1. YCo3Ni2 [Cmmm]: GGA-PBE density of states within about 0.4 eV of the Fermi level 1.319 states/eV per atom, spin polarisation near the Fermi level -61.85 %, largest spin moment on one atom 1.456 μB
2. Cd2ZnS2Se [Imm2], (010)-oriented surface, 12.2 Å film: GGA-PBE electron affinity 4.19 eV
3. In5P2As2Sb [Cm]: LDA lattice constant a 7.393 Å, lattice constant b 4.268 Å, lattice constant c 17.65 Å
4. Cu3SbSe4 [Fmm2]: GGA-PBE volume 24.3 Å³/atom; vs observed: Cu3SbSe4 (I-42m): volume 22.59 Å³/atom (diffraction)